DFT results

Crystal	Symmetry	Case	experimental value	Method	Volume [Å³/atom]
thiospinel nickel cobalt sulfide	-	-	-	PET-OMat-S (machine-learned potential)	14.5
CdSnSbBi	R3m, No. 160	biaxial ε_∥ = +0.75%, (0001) plane	-	DFT-PBEsol	35.9
LaYAl2O6	I-42m	-	-	DFT-PBEsol	10.4
rock-salt indium(III) antimonide	Fm-3m, No. 225	biaxial ε_∥ = +0.5%, (001) plane	unstrained InSb (F-43m): volume 33.98 Å³/atom (diffraction)	DFT-PBEsol	27.7